{"formula": "Mg3NSb", "sg": "No. 221", "case": "under 5 GPa pressure", "xc": "PBEsol", "remark": "without LO-TO splitting", "maximum zone-center phonon frequency (no LO-TO splitting) [cm-1]": 505}
{"formula": "LaHfIr2", "sg": "No. 123", "xc": "PBEsol", "remark": "without LO-TO splitting", "maximum zone-center phonon frequency (no LO-TO splitting) [cm-1]": 174}
{"formula": "infinite-layer CaCuO2", "case": "+1.5% [110] uniaxial strain, lateral dimensions fixed", "measured": "CaCuO2 (infinite-layer, P4/mmm): highest zone-centre phonon 573 cm⁻¹ (film, 300 K, infrared reflectivity)", "xc": "r2SCAN", "remark": "without LO-TO splitting", "maximum zone-center phonon frequency (no LO-TO splitting) [cm-1]": 576}
{"formula": "Mg3Y3CuSi2", "sg": "No. 189", "xc": "PBEsol", "remark": "without LO-TO splitting", "maximum zone-center phonon frequency (no LO-TO splitting) [cm-1]": 303}